{"formula": "Be2SnGeAs4", "sg": "I-4", "case": "+1% (001) biaxial strain", "xc": "PET-OMat-S (machine-learned potential)", "volume [Å³ per atom]": 21.8}
{"formula": "ilmenite-type ZnTiO3", "xc": "HISS", "volume [Å³ per atom]": 10.2}
{"formula": "MgSn2Zn4O7", "sg": "R3m", "xc": "MACE-MPA-0 (machine-learned potential)", "volume [Å³ per atom]": 14.0}
{"formula": "Na2AgBr3", "sg": "I4/mmm", "xc": "PET-OMat-S+D3(BJ) (machine-learned potential)", "volume [Å³ per atom]": 24.8}
{"formula": "LiLaSTe", "sg": "P3m1", "xc": "MACE-MPA-0 (machine-learned potential)", "volume [Å³ per atom]": 30.1}
{"formula": "HfZrSe2Te2", "sg": "P-3m1", "xc": "optB88-vdW", "volume [Å³ per atom]": 28.1}
{"formula": "I8Br3Cl", "sg": "P1", "xc": "rVV10", "volume [Å³ per atom]": 40.3}
{"formula": "NaSe2F2", "sg": "C2/m", "xc": "r2SCAN+rVV10", "volume [Å³ per atom]": 17.8}
{"formula": "VMo7", "sg": "P4/mmm", "xc": "DFT-r2SCAN", "volume [Å³ per atom]": 15.3}
{"formula": "NiCN2", "sg": "R-3m", "xc": "r2SCAN+rVV10", "volume [Å³ per atom]": 9.7, "measured": "NiCN2 (P63/mmc): volume 9.98 Å³/atom (293 K, diffraction)"}
{"formula": "RbYS2", "sg": "R-3m", "xc": "PET-OMAD-S (machine-learned potential)", "volume [Å³ per atom]": 26.4, "measured": "volume 26.95 Å³/atom (302 K, diffraction)"}
{"formula": "Pb2SiGe2C", "sg": "P3m1", "xc": "DFT-HSE06", "volume [Å³ per atom]": 23.5}
{"formula": "Zr3AlC", "sg": "Pm-3m", "xc": "DFT-HSE06", "volume [Å³ per atom]": 18.2}
{"formula": "Rb2SeO2F4", "sg": "I4/mmm", "xc": "r2SCAN+D3(BJ)", "volume [Å³ per atom]": 17.0}
{"formula": "SrAg2S2", "sg": "I41/amd", "xc": "PET-OMAD-S (machine-learned potential)", "volume [Å³ per atom]": 22.8}
{"formula": "LiBa2AgAs2", "sg": "P-6m2", "xc": "OFR2", "volume [Å³ per atom]": 26.6}
{"formula": "GaAl3P2As2", "sg": "Pmm2", "xc": "PET-MAD-S 1.6 (machine-learned potential)", "volume [Å³ per atom]": 21.6}
{"formula": "CdZn2SSe2", "sg": "Imm2", "xc": "DFT-r2SCAN", "volume [Å³ per atom]": 23.5}
{"formula": "Ti2ZnGe3", "sg": "Amm2", "case": "+1% (100) biaxial strain", "xc": "DFT-HSE06", "volume [Å³ per atom]": 15.8}
{"formula": "Ge3Si2", "sg": "Imm2", "xc": "SCAN", "volume [Å³ per atom]": 21.6}
{"formula": "spinel Mg2GeO4", "case": "+2% (001) biaxial strain", "xc": "PET-OMat-S (machine-learned potential)", "volume [Å³ per atom]": 10.6, "measured": "unstrained Mg2GeO4 (Fd-3m): volume 10.01 Å³/atom (diffraction)"}
{"formula": "wurtzite CdTe", "xc": "WC", "volume [Å³ per atom]": 33.9, "measured": "CdTe (F-43m): volume 34.01 Å³/atom (diffraction)"}
{"formula": "Y2C electride", "sg": "R-3m", "xc": "BEEF-vdW", "volume [Å³ per atom]": 22.9, "measured": "volume 22.71 Å³/atom (diffraction)"}
{"formula": "Ge8SSe3Te4", "sg": "R-3m", "xc": "DFT-PBEsol", "volume [Å³ per atom]": 23.3}
{"formula": "Hg4Zn2S3Se3", "sg": "P3m1", "xc": "Stillinger-Weber (force field)", "volume [Å³ per atom]": 24.8}
{"formula": "Ti2CuHg", "sg": "P4/mmm", "xc": "MACE-MPA-0 (machine-learned potential)", "volume [Å³ per atom]": 16.5}
{"formula": "Ag2Zn", "sg": "I4/mmm", "case": "+1.2% (100) biaxial strain", "xc": "DFT-HSE06", "volume [Å³ per atom]": 16.7}
{"formula": "MgLu2GeO6", "sg": "R3", "case": "+2.4% (0001) biaxial strain", "xc": "r2SCAN+SOC", "volume [Å³ per atom]": 11.4}
{"formula": "In4BiSb3", "sg": "P-43m", "case": "+2.4% uniaxial strain along [001]", "xc": "vdW-DF2", "volume [Å³ per atom]": 41.4}
{"formula": "Ca3Sb2S4Te2", "sg": "R-3m", "xc": "rVV10", "volume [Å³ per atom]": 26.9}
{"formula": "AgIn2AsS2", "sg": "I-4m2", "xc": "DFT (LDA)", "volume [Å³ per atom]": 24.5}
{"formula": "orthorhombic NiGe", "sg": "Pnma", "xc": "rev-vdW-DF2", "volume [Å³ per atom]": 13.9, "measured": "volume 13.40 Å³/atom (diffraction)"}